First-principles data

## La2ZnSi (Amm2, orthorhombic)
BEEF-vdW results
enthalpy of formation: -0.52 eV/atom

## La2AsS (P4/mmm)
N12 results
Debye temperature (elastic): 293.9 K

## NiTaF6 (Fm-3m, cubic)
PBEsol+SOC results
magnetization M: 0.14 μB per atom

## KScC2O6 (R-3, rhombohedral)
DFT-PBEsol results
calculated VBM–CBM gap: 3.79 eV

## TaIrGe (P-62m, hexagonal)
DFT-PBEsol results
enthalpy of formation: -0.40 eV/atom

## Cu5Si (P-62m)
MN12-SX results
calculated VBM–CBM gap: 0.00 eV

## ordered Mg0.5Zn0.5Se (I-42d, tetragonal)
DFT (r2SCAN) results
mean atomic volume: 24.5 Å³ per atom

## HfCo2Ga (Fm-3m), -2% uniaxial strain along [111]
MACE-MPA-0 (machine-learned potential) results
lowest zone-centre optic mode frequency (negative when imaginary): 186.4 cm⁻¹

## B4PAs2Sb (R3m, rhombohedral)
DFT (r2SCAN) results
enthalpy of formation: -0.01 eV/atom

## InBPAs (Pmm2, orthorhombic)
hybrid DFT (HSE06) results
remark: doubtful: it includes the strain energy of another functional's geometry
enthalpy of formation: 0.07 eV/atom

## KRb3Br3ClF4 (Amm2)
hybrid DFT (HSE06) results
remark: doubtful: it includes the strain energy of another functional's geometry
ΔH_mix relative to KRb3Cl4F4 (Amm2) and KRb3Br4F4 (Amm2): -1.874 meV/atom

## rock-salt ZrC (Fm-3m, cubic), +1.5% biaxial strain in the (110) plane
PET-OMAD-S (machine-learned potential) results
mean atomic volume: 13.0 Å³ per atom
experiment: unstrained ZrC (Fm-3m): volume 12.98 Å³/atom (298 K, diffraction)

## SO2 (Pmc21, orthorhombic)
r2SCAN+D3(BJ) results
remark: doubtful: two programs disagree under rVV10
mean atomic volume: 13.5 Å³ per atom
experiment: SO2 (Aea2): volume 18.45 Å³/atom (143 K, diffraction)

## BaInAlTe4 (P4/nbm, tetragonal)
DFT (r2SCAN) results
ε_∞ (isotropic average): 6.646
static refractive index n(0) averaged over directions: 2.578

## MgBi4O8 (P-1), +2% biaxial strain in the (001) plane
HISS results
calculated VBM–CBM gap: 2.57 eV

## NaTaOCl4 (C2, monoclinic), -2.4% biaxial strain in the (100) plane, other dimensions held
DD-RSH-CAM results
calculated VBM–CBM gap: 5.14 eV

## SrCa2N2 (P-3m1, trigonal)
DFT (r2SCAN) results
mass per unit volume: 3.499 g cm⁻³
average nearest-neighbor distance: 2.487 Å
a-axis lattice constant: 3.984 Å
lattice parameter c: 6.758 Å
⟨d_NN⟩ (N site, 7-fold coordination): 2.636 Å

## Zn3PI3 (Pm, monoclinic), -3.6% uniaxial strain along [100]
r2SCAN+D4 results
mean atomic volume: 28.8 Å³ per atom

## ordered Ba0.5Ca0.5Te (R3m, rhombohedral)
hybrid DFT (HSE06) results
calculated direct band gap: 2.830 eV

## CaZrHf2O7 (C2)
DFT (LDA) results
calculated direct band gap: 4.578 eV

## Mg3ZnO4 (Imm2), at 8 GPa
DFT (r2SCAN) results
a-axis lattice constant: 3.423 Å
b-axis lattice constant: 8.321 Å
lattice parameter c: 5.903 Å
mass per unit volume: 3.996 g cm⁻³
average nearest-neighbor distance: 1.969 Å
distance from zinc to the closest atom in its first coordination shell: 1.970 Å

## Y2NO (R-3m, rhombohedral)
DFT (LDA) results
mean atomic volume: 13.5 Å³ per atom

## Ta2Sn2S7Se (P3m1, trigonal), +0.75% uniaxial strain along [11-20]
r2SCAN+D3(BJ) results
a-axis lattice constant: 3.532 Å
lattice parameter c: 23.88 Å
mass per unit volume: 5.783 g cm⁻³
average nearest-neighbor distance: 2.522 Å
distance from sulfur to the closest atom in its first coordination shell: 2.486 Å
longest center-to-vertex distance in the S coordination polyhedron: 2.542 Å

## TiNbZn2 (P4/mmm)
PBEsol+SOC results
calculated VBM–CBM gap: 0.00 eV

## CaCuAl (P-6m2)
DFT (r2SCAN) results
in-plane ρλ product: 9.216 10⁻¹⁶ Ω m²
ρ × λ parallel to the c axis: 11.44 10⁻¹⁶ Ω m²
relative energy vs. the P-62m polymorph: 54.73 meV/atom

## Ta2Cu (P21/m, monoclinic)
OFR2 results
DOS within ~0.2 eV of E_F: 0.942 states/eV per atom

## BaPdBiO6 (P312, trigonal)
DFT-PBEsol results
lowest zone-centre optic mode frequency (negative when imaginary): 89.38 cm⁻¹

## Al2S3 (C2/m, monoclinic), -3% biaxial strain in the (001) plane
vdW-DF results
E_strain: 16.31 meV/atom
average of the two in-plane principal stresses (tension taken as positive): -3.826 GPa

## WPt2Al (P4/mmm)
DFT-PBEsol results
K_0: 259 GPa

## AuZnGe (F-43m)
DFT-PBEsol results
lowest zone-centre optic mode frequency (negative when imaginary): 137.1 cm⁻¹
electron-phonon coupling strength λ: 0.584
electronic mean free path ℓ at room temperature: 9.322 nm

## SrInGaSe4 (I222, orthorhombic)
rMS-RPBEl results
mean atomic volume: 29.7 Å³ per atom

## Be4Te3O (P-43m, cubic)
r2SCAN+D3(BJ) results
remark: doubtful: it includes the strain energy of another functional's geometry
ΔH_mix relative to BeTe (F-43m) and BeO (F-43m): 420.5 meV/atom